Calculated properties

Calculations on bütschliite K2Ca(CO3)2 with revTPSS yield an a-axis lattice constant of 5.402 Å and a length of lattice vector c of 18.369 Å. Experimentally, it has a = 5.38, c = 18.12 Å (X-ray diffraction).
Calculations on NbS2Cl2 (C2/m) with r2SCANh yield an a-axis lattice constant of 6.310 Å, a length of lattice vector b of 11.106 Å, a length of lattice vector c of 7.026 Å and a lattice parameter β of 110.82 degrees. Measurements on NbS2Cl2 (C2/m) find a = 6.278, b = 11.091, c = 6.693 Å (crystal structure determination, on the paper's own axes).
With revPBE+D3, we obtain for Pb2(VO)3(SeO3)5 (Pnma) (remark: D3 may have made this false) an a-axis lattice constant of 16.894 Å, a length of lattice vector b of 10.848 Å and a length of lattice vector c of 9.069 Å. Measurements on it find a = 17.013, b = 10.71, c = 9.059 Å (293 K, diffraction, on the paper's own axes).
With r2SCAN, we obtain for Co3Sn2S2 (R-3m) an a-axis lattice constant of 5.362 Å and a length of lattice vector c of 13.012 Å. Experimentally, it has a = 5.361 Å (rhombohedral, 180 K).
Calculations on Ba2YTaO6 (Fm-3m) with HSE06+D3 yield an a-axis lattice constant of 8.374 Å. Measurements on it find a = 8.435 Å (diffraction).
With optB86b-vdW, we obtain for monoclinic WO2 (P21/c) an a-axis lattice constant of 5.582 Å, a length of lattice vector b of 4.925 Å, a length of lattice vector c of 5.679 Å and a lattice parameter β of 120.65 degrees. In the lab, it shows a = 4.86, c = 2.77 Å (distorted rutile, rutile-type tetragonal cell of distorted structure, on the paper's own axes).
Calculations on BaSn5 (P6/mmm) with r2SCANh yield an a-axis lattice constant of 5.342 Å and a length of lattice vector c of 7.268 Å. In experiments on it, a = 5.368, c = 7.097 Å (hexagonal, AlB2-derived variant, 300 K, powder x-ray diffraction with Si internal standard).
Calculations on Tl4PbTe3 (I4/mcm) with HSEsol yield an a-axis lattice constant of 8.783 Å and a length of lattice vector c of 13.052 Å. In the lab, Tl4PbTe3 (I4/mcm) shows a = 8.84, c = 13.06 Å (tetragonal).
With vdW-DF-cx, we obtain for BN (F-43m) an a-axis lattice constant of 3.620 Å. In the lab, BN (F-43m) shows a = 3.615 Å (zinc blende, high-pressure form).
Calculations on CsGdZnTe3 (Cmcm) with AM05 yield an a-axis lattice constant of 4.397 Å, a length of lattice vector b of 17.182 Å and a length of lattice vector c of 11.653 Å. In the lab, CsGdZnTe3 (Cmcm) shows a = 4.416, b = 16.715, c = 11.699 Å (153 K, diffraction, on the paper's own axes).
With r2SCAN0, we obtain for orthorhombic V2O5 (Pmmn) an a-axis lattice constant of 3.529 Å, a length of lattice vector b of 11.340 Å and a length of lattice vector c of 4.431 Å. As measured, V2O5 (Pmmn) has a = 11.52 Å (oP14, on the paper's own axes).
With HSE06+D3, we obtain for K2EuGeSe5 (P21/c) an a-axis lattice constant of 11.591 Å, a length of lattice vector b of 9.766 Å, a length of lattice vector c of 8.728 Å and a lattice parameter β of 91.38 degrees.
Calculations on Be2SiO4 (R-3) with revPBE yield an a-axis lattice constant of 12.653 Å and a length of lattice vector c of 8.369 Å. When Be2SiO4 (R-3) is measured, a = 12.472, c = 8.252 Å (phenacite).
With r2SCAN, we obtain for pyrite-type NiSe2 (Pa-3) an a-axis lattice constant of 6.030 Å. Measurements on NiSe2 (Pa-3) find a = 5.96 Å (pyrite).
With AM05, we obtain for Pd2MnSn (Fm-3m) an a-axis lattice constant of 6.314 Å. Measurements on it find a = 6.38 Å (L21, 298 K).
Calculations on inverse spinel NiFe2O4 (Imma) with r2SCAN+D4 yield an a-axis lattice constant of 5.941 Å, a length of lattice vector b of 5.868 Å and a length of lattice vector c of 8.280 Å.
Calculations on La4FeSb2S10 (Pbcm) with HSEsol yield an a-axis lattice constant of 14.889 Å, a length of lattice vector b of 7.539 Å and a length of lattice vector c of 13.238 Å. Experiment gives it a = 15.066, b = 7.59, c = 13.341 Å (293 K, diffraction, on the paper's own axes).
With HSEsol, we obtain for NaH3Se2O6 (P21/c) an a-axis lattice constant of 5.755 Å, a length of lattice vector b of 4.798 Å, a length of lattice vector c of 11.516 Å and a lattice parameter β of 118.05 degrees.
Calculations on A15 Mo3Al (Pm-3n) with vdW-DF-cx yield an a-axis lattice constant of 4.930 Å. Experiment gives Mo3Al (Pm-3n) a = 4.95 Å (A15).
Calculations on millerite (NiS) with BEEF-vdW yield an a-axis lattice constant of 9.655 Å and a length of lattice vector c of 3.167 Å. When it is measured, a = 9.616, c = 3.152 Å (millerite, 298 K, X-ray diffraction).
Calculations on pyrochlore Sn2Ta2O7 with BLYP yield an a-axis lattice constant of 10.827 Å. Measurements on Sn2Ta2O7 (Fd-3m) find a = 10.47 Å (diffraction).
With vdW-DF2, we obtain for tetragonal SnO an a-axis lattice constant of 3.960 Å and a length of lattice vector c of 5.512 Å. Measurements on SnO (P4/nmm) find a = 3.802, c = 4.836 Å (tetragonal).
Calculations on BaLa2In2Se7 (Pbam) with RPBE yield an a-axis lattice constant of 12.483 Å, a length of lattice vector b of 13.297 Å and a length of lattice vector c of 4.278 Å.
Calculations on ZrGeTe4 (Cmc21) with LAK yield an a-axis lattice constant of 4.098 Å, a length of lattice vector b of 17.274 Å and a length of lattice vector c of 11.383 Å. Measurements on it find a = 3.979, b = 15.93, c = 10.996 Å (150 K, diffraction, on the paper's own axes).